DFT results

We ran r²SCAN on the (102) surface of Ta2Co2GaAs [I-42d] (no spin) and found that its specific surface energy is 2.6 J m-2.
When Al2DyLaO6 [R32, No. 155] is calculated with r²SCAN (remark: 4f moments left out), the magnetic moment is 0.0 μB/atom.
When Sn3HfAu7Mg8Na7Sb2O28 [P1, No. 1] is calculated with r2SCAN+U, scaled to measurement, the Mn²⁺ emission energy (r2SCAN+U) is 1.68 eV.
When a (10-1)-oriented Ga2Rb2Se3 surface [C2/m, No. 12] is calculated with r2SCAN+rVV10, the VBM depth below vacuum is 4.1 eV.
We ran r²SCAN on PbPoO3 [P21/c] and found that its formation energy per atom is -1.1 eV per atom.
When Ba2Ir3Ge3 [P63/mcm] is calculated with r2SCAN+rVV10, the V/N is 26 Å³/atom.
When the (01-12) surface of Pb16HgZr15O48 [R3] is calculated with r²SCAN (remark: perhaps lowered by a distortion), the specific surface energy is 0.9 J m-2.
When Ba6Ti3Te2O18 [Cm] is calculated with HSE06, the calculated direct band gap is 3.76 eV.
When a (010)-oriented TaZr3N2 surface [Cmcm, No. 63] is calculated with r²SCAN, the vacuum work function is 3.6 eV.
When In11Ni9Rb2 [R-3m, No. 166] is calculated with r²SCAN, the V/N is 21 Å³/atom.
When SnPbP4N8 [Cm, No. 8] is calculated with HSE06, the calculated direct band gap is 3.87 eV and the calculated E_g^SOC is 3.55 eV.
When Ta5Co2O14 [P42/mnm, No. 136] is calculated with r²SCAN, the shear modulus μ is 86 GPa and the Young's modulus E is 226 GPa.
When Sn2GaNi3 [P6/mmm, No. 191] is calculated with r²SCAN, the crystal density is 8.29 g/cc, the energy relative to the most stable decomposition products is 42 meV atom⁻¹, the cohesive energy per atom is 4.12 eV per atom and the N(E_F) is 0.43 per eV per atom.
We ran r2SCAN+rVV10 on Pt2TiS6 [P-3m1] and found that its formation energy per atom is -0.8 eV per atom.
In experiments on InSb0.5As0.5 (alloy, zinc blende, F-43m), the band gap is 0.11 eV (film, 5 K, magneto-infrared transmission). We ran HSE06 on ordered InSb0.5As0.5 [P212121, No. 19] and found that its calculated band gap E_g is 0.6 eV.
We ran r2SCAN+rVV10 on In2TeSe5 [R3m] and found that its crystal density is 5.68 g/cc, its energy relative to the most stable decomposition products is 11 meV atom⁻¹ and its cohesive energy per atom is 3.08 eV per atom.
When a (100)-oriented beta′-MoO3 surface is calculated with r2SCAN+U+rVV10, the specific surface energy is 0.5 J m-2.
When YGdRb2O4 [P2/m, No. 10] is calculated with r2SCAN+U ΔSCF, scaled to measurement, the estimated lowest 4f→5d absorption energy of Ce³⁺ is 2.27 eV.
When Ga5O7 [Pc, No. 7] is calculated with r²SCAN, the V/N is 12 Å³/atom.
When Rh6LaPbNaB7N7Te12 [P3, No. 143] is calculated with r2SCAN+rVV10, the crystal density is 6.32 g/cc, the cohesive energy per atom is 5.19 eV per atom and the N(E_F) is 0.113 per eV per atom.
When a (11-2)-oriented Al4Zn4Mg3Cu5LiSe16 surface [P1, No. 1] is calculated with r²SCAN, the specific surface energy is 0.5 J m-2.
We ran r2SCAN+rVV10 on Mg14Sb9 [R-3m, No. 166] and found that its V/N is 31 Å³/atom.
When MgCdS2 [P-4m2] is calculated with HSEsol, the calculated direct band gap is 3.09 eV, the calculated E_g^SOC is 3.07 eV, the crystal density is 3.56 g/cc and the energy relative to the most stable decomposition products is 32 meV atom⁻¹.
When Fe6GeSb3 [P63/m, No. 176] is calculated with r²SCAN, the formation energy per atom is 0.1 eV per atom.